Computed values

MgGe3Te4 in Cm, no. 8 (temperature: 600, bands: hse06, carriers: holes, doping: 19) was studied in phonons at Γ and the response to a field (r2SCAN+rVV10), where its static dielectric constant ε_s (AMSET input) equals 82.0 and its ħω_po equals 20 meV. Within r2SCAN, Re6IrPt in P-6m2, no. 187 is found to have an average volume per atom of 14.6 Å³ per atom. Within r2SCAN, AuOCl in R-3, no. 148 is found to have a calculated energy band gap of 1.30 eV. When MoTe2 (P63/mmc) is measured, the volume is 24.96 Å³/atom (diffraction). Within r2SCAN+rVV10, MoTe2 in Pmn21, no. 31 is found to have an average volume per atom of 26.1 Å³ per atom.